Calculated properties

With vdW-DF3-opt2, we obtain for PtTaS₃Se (P3m1, trigonal) a formation energy of -0.75 eV per atom.
Calculations on Hf2SnS5Se (P3m1) (+1.5% biaxial strain in the (0001) plane) with r2SCANh yield a computed band gap of 1.53 eV.
Calculations on HfSrSb₂O₈ (P3̄, trigonal) (on the lattice of SrHfP2O8) with GGA-PBEsol yield an electron effective mass of 0.38 electron masses.
Calculations on CaF2 (Fm-3m) (-3% biaxial strain in the (110) plane) with GGA-PBEsol yield a computed band gap of 7.31 eV. When unstrained CaF2 (Fm-3m) is measured, the band gap is 12.6 eV.
Calculations on LaSr₅ (P4/mmm, tetragonal) with r2SCAN-L yield a volume of 51.3 Å³ per atom.
Calculations on Y₂CsH₇ (Cmmm, orthorhombic) with AK13 yield an electron effective mass of 1.17 electron masses.
With HSE06 hybrid DFT, we obtain for In3Cu2Co2Sb3 (P3m1) a lowest optical phonon at the zone centre (negative if imaginary) of 47.88 cm⁻¹.
Calculations on SnTe₂ (P6̄m2, hexagonal) with r2SCAN-L (remark: doubtful: it includes the strain energy of another functional's geometry) yield a formation energy of -0.02 eV per atom.
With r2SCAN meta-GGA, we obtain for TiMnAgS₄ (Imma, orthorhombic) (+1.5% biaxial strain in the (001) plane) a longest distance from Mn to its first shell of neighbours of 2.581 Å and a strain normal to the (001) plane of -2.374 %.
Calculations on Al₄GaIn₃SbAs₇ (Pm, monoclinic) (+3.6% biaxial strain in the (100) plane) with r2SCAN meta-GGA yield a volume of 26.7 Å³ per atom.
With DFT-LDA, we obtain for NbPb₂ScO₆ (Amm2, orthorhombic) a computed smallest direct gap of 2.702 eV. In experiments on NbPb2ScO6 (alloy, Pm-3m), the band gap is 3.2 eV (optical absorption edge).
Calculations on Ni₃Pt₅ (I4̄m2, tetragonal) with HSE06 hybrid DFT yield a density of states within about 0.2 eV of the Fermi level of 0.511 states/eV per atom, a spin polarisation near the Fermi level of -47.84 % and a largest spin moment on one atom of 1.234 μB.